First-principles data

Compound & Symmetry & Case & measured & Method & Remark & Result \\
\hline
VTa4CN4 & Cm, monoclinic & +1.5% uniaxial strain along [001] & - & PBE & - & mean atomic volume 11 Å³ per atom \\
GdScO3 & P3m1 & - & - & revPBE & - & magnetic moment per atom 1.4 μB/atom \\
VBiSe4 & P-6m2, hexagonal & - & - & PW91 & - & density of states within about 0.2 eV of the Fermi energy 0.528 states/eV per atom; spin polarisation in the vicinity of the Fermi level -8.41 %; largest local spin magnetic moment μ_spin 0.975 μB \\
NbV2TiO8 & Cmmm, orthorhombic & - & - & PBE & - & magnetic moment per atom 0.2 μB/atom \\
Sn4Ni3Pt & R3m, rhombohedral & - & - & PBE & - & D_calc 9.866 g/cm3; mean nearest-neighbor separation 2.649 angstrom; lattice constant a 8.146 angstrom; c-axis length 7.434 angstrom; ⟨d⟩ from the Pt site to its 13 NNs 3.105 angstrom \\
Ti2SrBaO6 & Fm-3m, cubic & - & - & PBE & - & formation energy from the elements -3.3 eV per atom \\
WTeO6 & R-3, rhombohedral & +2% biaxial strain in the (0001) plane & - & PBE & - & lattice constant a 5.275 angstrom; c-axis length 13.13 angstrom; D_calc 6.416 g/cm3; mean nearest-neighbor separation 1.920 angstrom; minimum first-shell coordination distance d_min of W 1.919 angstrom; longest W–neighbour distance in the first coordination sphere 1.919 angstrom \\
MoWS4 & P-6m2 & +2% biaxial strain in the (0001) plane, other dimensions held & - & LDA & without LO-TO splitting & highest Γ-point phonon frequency 463 1/cm \\
GaAlSb2 & Cm & +3.38% shear strain between [100] and [010] & - & rSCAN & - & density of states within about 0.2 eV of the Fermi energy 0.368 states/eV per atom; mean Fermi speed 9.587 10⁵ m/s \\
Hf8C3N3 & C2/m, monoclinic & -2% biaxial strain in the (001) plane & - & r2SCAN & - & mean atomic volume 13 Å³ per atom \\
Sb & P6_3/mmc, hexagonal & - & - & PET-MAD-S 1.6 (machine-learned potential) & doubtful: it includes the strain energy of another functional's geometry & structural energy difference relative to the Pm-3m form 381.5 meV per atom \\
Ga2PAs & P3m1, trigonal & +3% biaxial strain in the (0001) plane & - & PBEsol & - & lattice strain perpendicular to the (0001) planes -1.042 % \\
Ca4P2O & I4/mmm, tetragonal & - & a = 4.497 Å & PBE & - & D_calc 2.574 g/cm3; mean nearest-neighbor separation 2.536 angstrom; lattice constant a 4.512 angstrom; c-axis length 15.10 angstrom; ⟨d⟩ from the P site to its 9 NNs 3.116 angstrom \\
GaZnYO4 & R3m, rhombohedral & +0.8% biaxial strain in the (10-10) plane & - & BLYP & - & theoretical VBM–CBM gap 2.5 eV \\
SnHfO4 & R-3m, rhombohedral & - & - & r2SCAN & - & reciprocal of the direction-averaged inverse hole effective mass 1.097 mₑ \\
AlNbTiC & P-6m2, hexagonal & -0.5% biaxial strain in the (0001) plane & - & PBEsol & - & lattice constant a 3.035 angstrom; c-axis length 13.84 angstrom; D_calc 5.408 g/cm3; mean nearest-neighbor separation 2.299 angstrom; minimum first-shell coordination distance d_min of Nb 2.171 angstrom; longest Nb–neighbour distance in the first coordination sphere 2.171 angstrom \\
MoTi & Pm-3m, cubic & - & - & PET-MAD-S 1.6 (machine-learned potential) & - & formation energy from the elements -0.1 eV per atom \\
AlB3N4 & Imm2, orthorhombic & - & - & HSE06 & - & theoretical VBM–CBM gap 4.4 eV \\
Al4AsSb2P & Pm & - & - & r2SCAN & - & ⟨d⟩ from the Al site to its 4 NNs 2.550 angstrom \\
HgCdTe2 & P3m1, trigonal & - & - & PBEsol & - & lowest optical phonon frequency at Γ (imaginary shown as negative) 21.54 1/cm \\
wurtzite AlP & P6_3mc, hexagonal & at 0.5 GPa & AlP (zincblende, F-43m) at ambient pressure: static permittivity = 9.8 (298 K) & PBEsol & - & static relative permittivity 11 \\
AlTi3C2 MAX phase & - & - & - & PBEsol & - & density of states within about 0.4 eV of the Fermi energy 0.319 states/eV per atom \\
Cd3SSe2 & P3m1, trigonal & - & - & PBE & - & theoretical lowest direct bandgap 0.553 eV \\
K2SbNbO6 & Pmm2 & - & - & MACE-MPA-0 (machine-learned potential) & without LO-TO splitting & highest Γ-point phonon frequency 748 1/cm \\
FeNi & Pm-3m, cubic & - & Fe0.5Ni0.5 (alloy, Fm-3m): ordered moment = 2.54 μB (single crystal, for Fe, 300 K, disordered, neutron scattering) & PW91 & - & density of states within about 0.2 eV of the Fermi energy 1.553 states/eV per atom; mean Fermi speed 2.507 10⁵ m/s; spin polarisation in the vicinity of the Fermi level -80.89 %; largest local spin magnetic moment μ_spin 2.808 μB \\
MoWSe4 & P-6m2, hexagonal & +4.5% biaxial strain in the (0001) plane & unstrained MoWSe4 (alloy, P63/mmc): smallest direct gap = 1.56 eV (optical absorption at room temperature) & GFN1-xTB (tight binding) & - & theoretical lowest direct bandgap 0.924 eV \\
CaH12O6Br2 & P321 & +0.5% uniaxial strain along [0001] & - & HSE06@PBE & - & theoretical lowest direct bandgap 5.499 eV \\
PdFe & P6_3/mmc, hexagonal & - & - & PBEsol & - & lowest optical phonon frequency at Γ (imaginary shown as negative) 72.59 1/cm \\
HfSrO3 & Pm-3m, cubic & on the lattice of SrRuO3 & - & PBEsol & - & mean nearest-neighbor separation 2.116 angstrom; ⟨d⟩ from the Hf site to its 6 NNs 1.954 angstrom \\
MgZn3O4 & Amm2 & -3.6% uniaxial strain along [010] & Mg0.25Zn0.75O (alloy, wurtzite, P63mc): band gap = 3.8 eV (film, 300 K, optical absorption) & PBEsol & - & theoretical VBM–CBM gap 1.1 eV \\
B1 HfN & - & - & C44 = 150 GPa (295 K, neutron scattering), Poisson's ratio = 0.25 (cubic), Debye temperature = 421 K (calorimetric) & PBE & - & elastic stiffness c44 124.5 GPa; Poisson's ratio (Voigt–Reuss–Hill average) 0.250; longitudinal sound speed in the polycrystalline material 5.930 km/s; S-wave velocity of the polycrystalline material 3.424 km/s; θD from the mean sound velocity 500.4 K \\
Bi4Mn2CaBa & P4mm, tetragonal & - & - & PBEsol & not the ground state & magnetic moment per atom 1.0 μB/atom \\